Computed values

Compound, Space group, Case, Functional, Remark, IP [eV], experiment
Mo₂WS₃Te₃, -, isolated sheet, DFT (PBEsol), doubtful, 5.8, -
alpha-GeSe, "Pnma, No. 62", "isolated sheet, 3L", HSE06@PBE, -, 4.8, "GeSe (orthorhombic (GeS-type, Pnma)): ionisation energy = 5.47 eV (photoemission)"
AgCuS, "Cmcm, No. 63", "(100) facet, 3.9 Å thick", DFT-LDA, -, 5.6, -
Mg₅S₃Se₂, "Cm, No. 8", "(010) facet, 6.1 Å thick", DFT (PBE), -, 5.9, -
PbSnSTe, "R3m, No. 160", "(11-20) facet, 4.4 Å thick", DFT (PBE), -, 4.7, -
Sc₄SSe₃Te₂, -, isolated sheet, DFT (PBE), -, 5.5, -
GaB₃N₃As, "Cm, No. 8", "isolated sheet, layer number N = 1", PBE+D3(BJ), doubtful, 3.3, -
MgZnO₂, "R-3m, No. 166", "(10-10) facet, 3.5 Å thick", r2SCAN meta-GGA, -, 5.6, -
alpha-CdSO4, Pmn21, "(100) surface, 6.6 Å film", DFT (PBE), -, 7.6, -
GeBiSbTe₄, -, isolated sheet, DFT (PBEsol), -, 5.1, -
WSeS, P-3m1, "sheet, 5 layers", PBE+D3(BJ), doubtful, 4.4, -
zinc-blende GaAs, F-43m, "(110) surface, 10.0 Å film", revPBE, -, 4.8, "ionisation energy = 5.49 eV ((110) face, photothreshold)"
As2O3, P21/c, "sheet, 1 layer", PBE+D3(BJ), -, 6.2, -
TiNiSi, "F-43m, No. 216", "(110) facet, 9.9 Å thick", DFT (PBE), -, 4.1, -
Be₃CdS₃Se, "R3m, No. 160", "(11-20) facet, 3.6 Å thick", DFT (PBEsol), -, 6.5, -
MgS2, R-3m, "(11-20) surface, 21.9 Å film", r2SCAN meta-GGA, -, 5.3, -